NbIr (space group Pnma) | r2SCAN | mean density of states in a window of roughly ±0.4 eV centred on EF: 0.707 states/eV per atom
tetragonal MnPd3Ni12 (space group P4/mmm) | PBEsol | mean density of states in a window of roughly ±0.4 eV centred on EF: 1.432 states/eV per atom | spin polarization near EF: -44.27 % | largest single-site spin moment (m_max): 3.128 μ_B
monoclinic C4H9As7 (space group P21/m) | optB88-vdW | mean density of states in a window of roughly ±0.4 eV centred on EF: 0.107 states/eV per atom
Ni8PdAuSn2 (space group P-1), at 7.5 GPa | WC | mean density of states in a window of roughly ±0.4 eV centred on EF: 1.257 states/eV per atom
rhombohedral ordered TaTe0.25S1.75 (space group R3m) | MS1 | mean density of states in a window of roughly ±0.4 eV centred on EF: 0.566 states/eV per atom
orthorhombic ZrSnTe10 (space group Amm2), external pressure of 2 GPa | MS-B86bl | mean density of states in a window of roughly ±0.4 eV centred on EF: 0.375 states/eV per atom
monoclinic CaUSi4 (space group Cm) | EV93 (remark: not the ground state) | mean density of states in a window of roughly ±0.4 eV centred on EF: 1.024 states/eV per atom | spin polarization near EF: 39.83 % | largest single-site spin moment (m_max): 2.189 μ_B
orthorhombic Hf2ZrNi4Si4 (space group Immm), uniaxial [001] strain of +2%, laterally clamped | r2SCAN | mean density of states in a window of roughly ±0.4 eV centred on EF: 0.362 states/eV per atom | energy relative to the unstrained structure: 6.332 meV/atom | stress along the uniaxial loading direction (positive for tension): 6.836 GPa
Pu3Sn (space group P4mm), +1.5% biaxial strain in the (100) plane | r2SCAN | mean density of states in a window of roughly ±0.4 eV centred on EF: 1.808 states/eV per atom | largest single-site spin moment (m_max): 5.459 μ_B | energy relative to the unstrained structure: 1.496 meV/atom | average in-plane stress (σxx + σyy)/2 (tensile > 0): 1.016 GPa
AlB2-type manganese diboride, +3.38% [1-100]/[0001] shear strain | LDA | mean density of states in a window of roughly ±0.4 eV centred on EF: 0.298 states/eV per atom | largest single-site spin moment (m_max): 2.166 μ_B; vs experiment: unstrained MnB2 (P6/mmm): ordered moment 2.6 μB (powder, for Mn, neutron diffraction)
Ba2LuBiO6 (space group P4/mmm), P4/mmm order with 33% unlike pairs | AM05 | mean density of states in a window of roughly ±0.4 eV centred on EF: 0.191 states/eV per atom
CuAu-I-type PtMn, +1.5% [100] uniaxial strain | PBEsol+SOC (remark: doubtful: the run may have ended in a false, metastable or unconverged electronic or spin state) | mean density of states in a window of roughly ±0.4 eV centred on EF: 0.643 states/eV per atom | largest single-site spin moment (m_max): 3.459 μ_B; vs experiment: unstrained PtMn (P4/mmm): ordered moment 4.3 μB (for Mn, neutron diffraction)